Simulation summary

According to PET-OMat-S+D3(BJ) (machine-learned potential), rhombohedral Al$_{3}$GaBP$_{5}$ (R3m) (+2% biaxial strain in the (0001) plane) has an energy relative to the unstrained cell of 8.823 meV/atom and a mean in-plane stress, positive in tension of 3.739 GPa. According to vdW-DF3-opt2, cubic WO$_{3}$ (tungsten trioxide) (Im$\bar{3}$) has a volume of 13 Å³ per atom. Experiment gives WO3 (P21/c) a volume of 13.22 Å³/atom (diffraction). At the HSE level, orthorhombic InGaNAs (Pmn2$_{1}$) shows an energy of formation of -0.2 eV per atom. According to r²SCAN, BaCdOSe (P63mc) has a lattice constant a of 4.308 Å, a lattice constant c of 12.67 Å, a density of 5.620 g/cm³, a mean distance to the nearest neighbour of 2.379 Å, a shortest distance from Cd to its first shell of neighbours of 2.126 Å and a longest distance from Cd to its first shell of neighbours of 2.126 Å. According to GGA-PBEsol, Ta2MoN3 (P-62c) has an elastic constant C33 of 620.2 GPa, an elastic constant C44 of 158.8 GPa, a Poisson's ratio (Hill average) of 0.309, a longitudinal speed of sound in a polycrystal of 6.374 km/s, a transverse speed of sound in a polycrystal of 3.352 km/s and an elastic Debye temperature of 501.3 K. According to SCAN, hexagonal Ga$_{2}$Pt$_{3}$Sr (P6/mmm) has a volume of 18 Å³ per atom. According to r²SCAN+D4, tetragonal Be$_{2}$NaRbP$_{2}$ (P4mm) (remark: without LO-TO splitting) has a top optical phonon of 587 cm⁻¹. According to r²SCAN, Nb4Al3 (P6/mmm) has a resistivity from phonons at 300 K (in the basal plane) of 73.97 μΩ cm, a resistivity from phonons at 300 K (along c) of 30.23 μΩ cm, an electron-phonon coupling constant λ of 0.832 and an electrons' mean free path at 300 K of 2.392 nm.